In the lab, unstrained CuInS2 (I-42d) shows a highest zone-centre phonon of 328 cm⁻¹ (infrared spectroscopy). Calculations on CuAu-ordered CuInS2 (P-4m2, #115) (biaxially strained by +3% in the (100) plane) with LDA (remark: without LO-TO splitting) yield a maximum zone-center phonon frequency (no LO-TO splitting) of 300 cm^-1.

Calculations on BaLaNi2P2 (P-3m1, #164) with HSE06 yield a cell volume per atom of 20.5 A^3/atom.

With r2SCAN+rVV10, we obtain for Ti3S2Te4 (P3m1, #156) (under 4 GPa pressure) a lowest Γ-point phonon frequency excluding acoustic modes (imaginary reported as negative) of 31.66 cm^-1.

With HSE06, we obtain for BaSrCaFeSe6 (F-43m, #216) a calculated electronic band gap of 0.00 eV.

Calculations on ZrNi6Al (P4/mmm, #123) (biaxially strained by -1.5% in the (110) plane) with HSE06 yield a cell volume per atom of 11.6 A^3/atom.

With HSE06, we obtain for MgYAu2 (P63/mmc, #194) a calculated electronic band gap of 0.00 eV.

With PET-MAD-S 1.6 (machine-learned potential), we obtain for fcc Ag (uniaxial strain ∥ [110]: +2%, transverse dimensions constant) a strain energy per atom of 2.638 meV/atom and a tension-positive uniaxial stress of 2.356 GPa.

Experiment gives unstrained AlN (P63mc) a volume of 10.43 Å³/atom (diffraction). Calculations on w-AlN (uniaxial strain ε = -1% along [0001]) with PBEsol yield a cell volume per atom of 10.4 A^3/atom.

With PBEsol+DMFT, we obtain for Ag2CoAl3 (P4/mmm) a largest persistent d-electron local moment in the paramagnet of 0.344 μ_B, an instantaneous d-shell moment (maximum over sites) of 1.338 μ_B and a quasiparticle mass renormalization of 1.485.

Calculations on MgNiCu (Imma, #74) with PET-OMat-S (machine-learned potential) yield an E_form of -0.18 eV per atom.

With r2SCAN, we obtain for HfPdCuIn (F-43m) (+4.5% biaxial strain in the (110) plane, other dimensions held) a lowest Γ-point phonon frequency excluding acoustic modes (imaginary reported as negative) of 66.60 cm^-1.

Calculations on Rh5Co (P4/mmm, #123) (under 1.5 GPa pressure) with PBEsol yield a total magnetic moment per atom of 0.00 μB per atom.

Calculations on Zr2Mo3Al (R-3m, #166) with PBEsol yield a cell volume per atom of 17.5 A^3/atom.

Calculations on cubic perovskite RbMgCl3 (biaxially strained by +0.5% in the (110) plane) with r2SCAN+D4 yield a lowest Γ-point phonon frequency excluding acoustic modes (imaginary reported as negative) of 72.88 cm^-1, an average ε∞ of 2.712 and an orientationally averaged refractive index in the long-wavelength limit of 1.647.

With PET-OMat-S (machine-learned potential), we obtain for Sr4Ag2N (I4/mmm, #139) a cell volume per atom of 31.5 A^3/atom.

With HISS, we obtain for C54 RuAl2 (uniaxial strain ε = -0.75% along [010]) a cell volume per atom of 13.4 A^3/atom.